DFT results

Crystal	Space group	Case	Method	Result	measured
monoclinic BiSbS₃	C2	-	PBEsol	density 5.836 g/cm³; mean distance to the nearest neighbour 2.559 Å; lattice constant a 9.877 Å; lattice constant b 7.455 Å; lattice constant c 6.900 Å; β of the conventional cell 107.0 °	-
hexagonal Ir₃Ru₇	P-6m2	-	PBEsol	density 15.71 g/cm³; mean distance to the nearest neighbour 2.638 Å; lattice constant a 2.704 Å; lattice constant c 21.44 Å; mean distance from the Ir site to its 12 nearest neighbours 2.702 Å	-
ZrTaCo6Al4	Pmm2	-	PBE	density 7.790 g/cm³; mean distance to the nearest neighbour 2.543 Å; lattice constant a 3.006 Å; lattice constant b 5.885 Å; lattice constant c 8.839 Å; mean distance from the Zr site to its 14 nearest neighbours 2.780 Å	-
PbFCl-type SrFCl	-	-	PBE	density 3.844 g/cm³; mean distance to the nearest neighbour 2.722 Å; lattice constant a 4.171 Å; lattice constant c 7.056 Å; mean distance from the Sr site to its 4 nearest neighbours 2.521 Å	a = 4.126, c = 6.958 Å
tetragonal GaCa₃N₃	P4/mmm	-	PBEsol	density 3.489 g/cm³; mean distance to the nearest neighbour 2.097 Å; lattice constant a 3.520 Å; lattice constant c 8.912 Å; mean distance from the Ga site to its 2 nearest neighbours 1.779 Å	-
orthorhombic VTiO₄	Cmmm	-	PBEsol	density 4.498 g/cm³; mean distance to the nearest neighbour 1.918 Å; lattice constant a 6.437 Å; lattice constant b 6.498 Å; lattice constant c 2.874 Å; mean distance from the V site to its 6 nearest neighbours 1.917 Å	-
A15 Nb3Ge	Pm-3n	-	PBE	density 8.493 g/cm³; mean distance to the nearest neighbour 2.656 Å; lattice constant a 5.160 Å; mean distance from the Nb site to its 14 nearest neighbours 2.998 Å	density = 8.47 g/cm³ (β-W type, X-ray density), a = 5.166 Å (β-W)
cubic SnZn₆O₈	Fm-3m	-	LDA	density 6.908 g/cm³; mean distance to the nearest neighbour 2.085 Å; lattice constant a 8.501 Å; mean distance from the Sn site to its 6 nearest neighbours 2.038 Å	-
trigonal ZnCdO₂	P3m1	-	PBEsol	density 6.247 g/cm³; mean distance to the nearest neighbour 2.018 Å; lattice constant a 3.380 Å; lattice constant c 5.636 Å; mean distance from the O site to its 4 nearest neighbours 2.090 Å	-
GeSiS2Se2	P1	P1 order with 58% unlike pairs	LDA	density 3.874 g/cm³; mean distance to the nearest neighbour 2.194 Å; lattice constant a 5.961 Å; lattice constant b 6.038 Å; lattice constant c 7.785 Å	-
monoclinic Ge₂Sc₂Te₅	Cm	-	PBE	density 5.461 g/cm³; mean distance to the nearest neighbour 2.843 Å; lattice constant a 13.30 Å; lattice constant b 5.952 Å; lattice constant c 9.418 Å; β of the conventional cell 134.6 °	-
rhombohedral HfSTe	R3m	-	r2SCAN	density 6.792 g/cm³; mean distance to the nearest neighbour 2.676 Å; lattice constant a 3.723 Å; lattice constant c 20.66 Å; mean distance from the Hf site to its 3 nearest neighbours 2.557 Å	-
HgS	P63mc	started as P63mc (form 2)	r2SCAN	density 7.377 g/cm³; mean distance to the nearest neighbour 2.570 Å; lattice constant a 4.200 Å; lattice constant c 13.71 Å; shortest distance from Hg to another atom 2.570 Å	HgS (cinnabar, P3121): density = 8.2 g/cm³ (calculated from cell data, X-ray cell)
tetragonal Ti₂PbSrO₆	P4/mmm	-	PBE	density 6.530 g/cm³; mean distance to the nearest neighbour 2.136 Å; lattice constant a 3.954 Å; lattice constant c 7.915 Å; mean distance from the Ti site to its 6 nearest neighbours 1.978 Å	-
WNiGe	P4/nmm	-	PBE	density 12.62 g/cm³; mean distance to the nearest neighbour 2.437 Å; lattice constant a 3.512 Å; lattice constant c 6.722 Å; mean distance from the W site to its 13 nearest neighbours 2.891 Å	-
rhombohedral Ni₃SO₆	R3	-	PBEsol	density 5.582 g/cm³; mean distance to the nearest neighbour 1.791 Å; lattice constant a 4.852 Å; lattice constant c 13.31 Å; mean distance from the S site to its 6 nearest neighbours 1.733 Å	-